DFT results

| formula | symmetry | system | functional | remark | result | observed |
|---|---|---|---|---|---|---|
| BeSeO4 | I-4 | on the lattice of BeSO4 | r2SCAN | - | c$_{33}$ 92.75 GPa; c$_{44}$ 43.01 GPa; Poisson's ratio from the Hill-averaged bulk and shear moduli 0.241; aggregate compressional wave velocity V$_{P}$ 5.011 km/s; polycrystalline transverse sound velocity 2.928 km/s; Debye temperature Θ$_{D}$ from the average sound velocity 426.7 K | - |
| Li$_{3}$As | P6$_{3}$/mmc, hexagonal | - | PBEsol | - | volume 15.7 Å^3/atom | volume 16.27 Å³/atom (diffraction) |
| Ge$_{2}$S$_{3}$Se | - | 2D form | PBEsol | doubtful | ionization energy 5.64 eV | - |
| In$_{4}$Sb$_{3}$P | P$\bar{4}$3m, cubic | - | AM05 | - | lowest Γ-point phonon frequency excluding acoustic modes (imaginary reported as negative) 45.13 cm⁻¹ | - |
| MgLa$_{2}$VO$_{6}$ | R$\bar{3}$, rhombohedral | - | PBE+U | - | largest on-site spin moment 0.980 μB | - |
| K$_{2}$MnS$_{2}$ | Ibam, orthorhombic | uniaxially strained by +0.8% along [100] | PBEsol | - | total magnetic moment per atom 1.00 μB/atom | - |
| tetrataenite (NiFe) | - | external pressure of 9 GPa | PBEsol | - | D(E) averaged from about 0.2 eV below to about 0.2 eV above E$_{F}$ 0.635 states/eV per atom; Fermi-surface average of v$_{F}$ 4.513 10⁵ m/s; spin polarization near the Fermi level -19.83 %; largest on-site spin moment 2.439 μB | NiFe (alloy, Fm-3m) at ambient pressure: ordered moment 2.6 μB (for Fe, neutron diffuse scattering) |
| Sr2MnFeO6 | P4/mmm | +1.5% biaxial strain in the (001) plane | PBEsol | doubtful | D(E) averaged from about 0.2 eV below to about 0.2 eV above E$_{F}$ 0.246 states/eV per atom; spin polarization near the Fermi level 30.66 % | - |
| MgSnO3 | P4mm | - | GW (G0W0@PBE) | - | theoretical energy gap 2.84 eV | MgSnO3 (phase not stated): optical gap 3.38 eV (film, direct allowed, spray-deposited from 1:1 Mg:Sn solution, annealed at 500 C, Tauc plot) |
| MnFe$_{2}$Ni$_{3}$ | P2/m, monoclinic | - | PBE | - | volume 11.6 Å^3/atom | - |
| TaVNb$_{2}$O$_{10}$ | Cm, monoclinic | - | r2SCAN | doubtful: the cells may differ in a second way, such as a distortion that only some of them made, so their differences needn't come from the stated change | CBM effective mass 0.89 m_0 | - |
| Ti$_{3}$AuC | Pm$\bar{3}$m, cubic | at the lattice parameters of Ti$_{3}$TlC | LDA | - | D(E) averaged from about 0.2 eV below to about 0.2 eV above E$_{F}$ 0.565 states/eV per atom | - |
| Pd$_{4}$SiGe | P$\bar{6}$m2, hexagonal | - | PBEsol | - | crystal density 10.21 g/cm3; average nearest-neighbor distance 2.538 Å; a-axis lattice constant 4.213 Å; cell parameter along the c axis 5.573 Å; average first-shell bond length around the Pd site 2.756 Å | - |
| CaCdPCl | Pmm2, orthorhombic | - | PBE | - | isotropic shear modulus μ (Hill approximation) 22.02 GPa; aggregate Young's modulus Y (VRH) 55.82 GPa; Poisson's ratio from the Hill-averaged bulk and shear moduli 0.268; aggregate compressional wave velocity V$_{P}$ 4.309 km/s; polycrystalline transverse sound velocity 2.427 km/s; Debye temperature Θ$_{D}$ from the average sound velocity 277.5 K | - |
| InGaMgO4 | R3m | - | PBEsol | - | formation enthalpy -2.11 eV/atom | - |
| IrPtGe$_{2}$ | Pmn2$_{1}$, orthorhombic | under biaxial strain of +0.8% in the (001) plane | PET-OMat-S (machine-learned potential) | - | volume 16.5 Å^3/atom | - |
| Cs$_{2}$PNO$_{6}$ | Pm, monoclinic | - | HSE06@PBE | - | theoretical minimum vertical band gap 5.100 eV | - |
| Sb | - | 2D form | r2SCAN | doubtful: it relaxed to a cell whose proportions differ from the given one's by over 8% | average in-plane Young's modulus Y$_{2D}$ 25.43 N/m; frequency of the highest optical mode at Γ in the computed cell 176.2 cm⁻¹ | - |
| Pb$_{2}$HfTiO$_{6}$ | P4mm, tetragonal | - | PBE | - | volume 13.8 Å^3/atom | - |
| ZrTi$_{3}$Si$_{8}$ | Amm2, orthorhombic | uniaxially strained by +1.5% along [100], zero transverse strain | PBEsol | - | elastic strain energy 3.138 meV atom⁻¹; tension-positive uniaxial stress 4.436 GPa | - |
| CaPbTi$_{2}$O$_{6}$ | P4/mmm, tetragonal | - | MACE-MPA-0+D3(BJ) (machine-learned potential) | - | formation enthalpy -2.91 eV/atom | - |
| YTaO$_{4}$ | P2$_{1}$, monoclinic | under biaxial strain of +1.6% in the (001) plane | HSE06@PBE | - | theoretical energy gap 4.94 eV | YTaO4 (phase not stated): optical gap 5.1 eV (undoped, absorption and luminescence spectra) |
| CoAl | P6$_{3}$/mmc, hexagonal | FM state | LDA | - | volume 11.5 Å^3/atom | - |
| W$_{2}$MoSi$_{6}$ | C222, orthorhombic | - | PBEsol | - | isotropic shear modulus μ (Hill approximation) 158.6 GPa; aggregate Young's modulus Y (VRH) 386.9 GPa; Poisson's ratio from the Hill-averaged bulk and shear moduli 0.220; aggregate compressional wave velocity V$_{P}$ 7.098 km/s; polycrystalline transverse sound velocity 4.252 km/s; Debye temperature Θ$_{D}$ from the average sound velocity 591.2 K | - |